Simulation summary

Within MACE-MPA-0 (machine-learned potential), orthorhombic ZnCa₃F₈ (Cmmm, no. 65) (-3.6% biaxial strain in the (100) plane) is found to have a volume of 15 Å³ per atom.
orthorhombic Zn₃O₂Se (Imm2, no. 44) (on the lattice of Zn3O2S) was studied in GGA-PBE, where its mean distance to the nearest neighbour equals 2.051 Å and its mean distance from the Se site to its 4 nearest neighbours equals 2.407 Å.
Within PW91, La4Ti3O12 (R-3) (remark: doubtful: it includes the strain energy of another functional's geometry) is found to have a formation energy of -3.5 eV per atom.
ZrSnSSe3 (P3m1) (+2.4% biaxial strain in the (0001) plane) was studied in LDA, where its calculated smallest direct gap equals 0.845 eV.
Within GGA-PBEsol, monoclinic GeSi₃O₈ (P2/m, no. 10) (+1% biaxial strain in the (001) plane) is found to have a lattice constant a of 4.290 Å, a lattice constant b of 2.761 Å, a lattice constant c of 8.438 Å, a density of 4.733 g/cm³, a mean distance to the nearest neighbour of 1.800 Å and a shortest distance from Ge to its first shell of neighbours of 1.851 Å.
rhombohedral Fe₂Cr₂Ti₃B₃ (R3̄m, no. 166) was studied in GGA-PBE, where its largest spin moment on one atom equals 2.370 μB.
Within WC, orthorhombic MoCoSi₄ (Cmmm, no. 65) is found to have a density of states within about 0.2 eV of the Fermi level of 0.605 states/eV per atom, a spin polarisation near the Fermi level of 1.19 % and a largest spin moment on one atom of 0.611 μB.
orthorhombic BeCl₂ (Ibam, no. 72) (on the lattice of BeBr2) was studied in PBE+D3(BJ), where its hole mass (harmonic mean over directions) equals 3.599 m_e.
orthorhombic MoW₃Si₈ (Cmmm, no. 65) (+0.5% biaxial strain in the (100) plane) was studied in r²SCAN, where its volume equals 14 Å³ per atom.
tetragonal CdPbH₄ (P4/mmm, no. 123) (at 8 GPa) was studied in LDA, where its volume equals 11 Å³ per atom.
Within rev-vdW-DF2, MnSeO4 (Ama2) is found to have a volume of 13 Å³ per atom. Experiment gives MnSeO4 (Pnma) a volume of 13.39 Å³/atom (diffraction).
Sc3Si2Cl (P-3m1) was studied in GGA-PBEsol, where its density equals 3.178 g/cm³, its mean distance to the nearest neighbour equals 2.654 Å, its lattice constant a equals 3.788 Å, its lattice constant c equals 9.525 Å and its mean distance from the Si site to its 6 nearest neighbours equals 2.649 Å.
Within vdW-DF-cx, monoclinic Pt₃CoGe₂Si₂ (Pm, no. 6) is found to have a density of states within about 0.2 eV of the Fermi level of 0.307 states/eV per atom.
Within GLLB-SC, trigonal GaInN₂ (P3m1, no. 156) (-3% uniaxial strain along [11-20]) is found to have a calculated band gap of 0.9 eV. Experiment gives In0.5Ga0.5N (alloy, wurtzite, P63mc) a band gap of 1.75 eV (film, 295 K, optical absorption).
monoclinic SnGaInO₅ (P2/m, no. 10) (-1.5% biaxial strain in the (001) plane) was studied in GGA-PBE, where its energy relative to the unstrained cell equals 4.751 meV/atom and its mean in-plane stress, positive in tension equals -3.640 GPa.
Within r²SCAN, YAg (Pm-3m) is found to have a volume of 24 Å³ per atom. Measurements on it find a volume of 23.70 Å³/atom (diffraction).
Within rVV10, hexagonal HfC (P6₃/mmc, no. 194) is found to have a density of states within about 0.2 eV of the Fermi level of 0.086 states/eV per atom.
Within RPBE, Ti3TlC (Pm-3m) (on the lattice of Ti3AlC) is found to have a density of states within about 0.2 eV of the Fermi level of 0.767 states/eV per atom.
MnCo3 (P2/m) was studied in GGA-PBE, where its volume equals 12 Å³ per atom.
Within MACE-MPA-0 (machine-learned potential), orthorhombic ZnGeN₂ (Pna2₁, no. 33) is found to have a volume of 12 Å³ per atom. When it is measured, the volume is 11.40 Å³/atom (diffraction).
hexagonal WP (P6̄m2, no. 187) was studied in PET-OMat-S (machine-learned potential) (remark: without LO-TO splitting), where its highest zone-center phonon frequency equals 390 cm⁻¹.
Within MACE-MPA-0 (machine-learned potential), GePN3 (Amm2) (remark: without LO-TO splitting) is found to have a highest zone-center phonon frequency of 1001 cm⁻¹.
Within SevenNet-0 (machine-learned potential), orthorhombic Al₂TiLa₃O₉ (Cmmm, no. 65) (+0.8% biaxial strain in the (001) plane) is found to have a volume of 12 Å³ per atom.
orthorhombic Cu₂CsCl₃ (Cmcm, no. 63) (+1.6% biaxial strain in the (001) plane) was studied in r²SCAN, where its lattice constant a equals 9.967 Å, its lattice constant b equals 12.40 Å, its lattice constant c equals 5.197 Å, its density equals 3.787 g/cm³, its mean distance to the nearest neighbour equals 2.515 Å and its shortest distance from Cs to its first shell of neighbours equals 3.523 Å. Experiment gives Cu2CsCl3 (Cmcm) a = 9.498, b = 11.887, c = 5.594 Å (diffraction, on the paper's own axes).
tetragonal Ga₄NP₃ (P4̄m2, no. 115) was studied in r²SCAN, where its lowest optical phonon at the zone centre (negative if imaginary) equals 89.59 cm⁻¹.
orthorhombic PbSe (Cmcm, no. 63) (-1.2% uniaxial strain along [100]) was studied in rev-vdW-DF2, where its lowest optical phonon at the zone centre (negative if imaginary) equals 31.04 cm⁻¹.
Within r²SCAN, triclinic Al₄PtCuCo₂ (P1, no. 1) (-0.8% uniaxial strain along [001]) is found to have a lattice constant a of 4.680 Å, a lattice constant b of 4.692 Å, a lattice constant c of 4.652 Å, a density of 7.876 g/cm³, a mean distance to the nearest neighbour of 2.407 Å and a shortest distance from Pt to its first shell of neighbours of 2.486 Å.
Within GGA-PBEsol, trigonal V₃Zr₃C₄ (P3m1, no. 156) (on the lattice of Zr3Ti3C4) is found to have a net magnetic moment of 0.2 μB per atom.
cubic perovskite SnPbO₃ (Pm3̄m, no. 221) was studied in GGA-PBE (remark: doubtful), where its hole mass (harmonic mean over directions) equals 1.485 m_e.
cubic ZrN (+1% biaxial strain in the (001) plane) was studied in GGA-PBE, where its density equals 7.084 g/cm³, its mean distance to the nearest neighbour equals 2.289 Å, its shortest distance from Zr to its first shell of neighbours equals 2.289 Å, its longest distance from Zr to its first shell of neighbours equals 2.321 Å and its strain normal to the (001) plane equals -0.391 %. When unstrained ZrN (cubic, Fm-3m) is measured, the density is 7.09 g/cm³ (298 K).
BC8 Si was studied in PET-MAD-S 1.6 (machine-learned potential), where its volume equals 18 Å³ per atom. Experiment gives it a volume of 18.26 Å³/atom (diffraction).
Within MACE-MPA-0 (machine-learned potential), trigonal Ga₃ScCu₄O₈ (P3̄m1, no. 164) is found to have a formation energy of -1.7 eV per atom.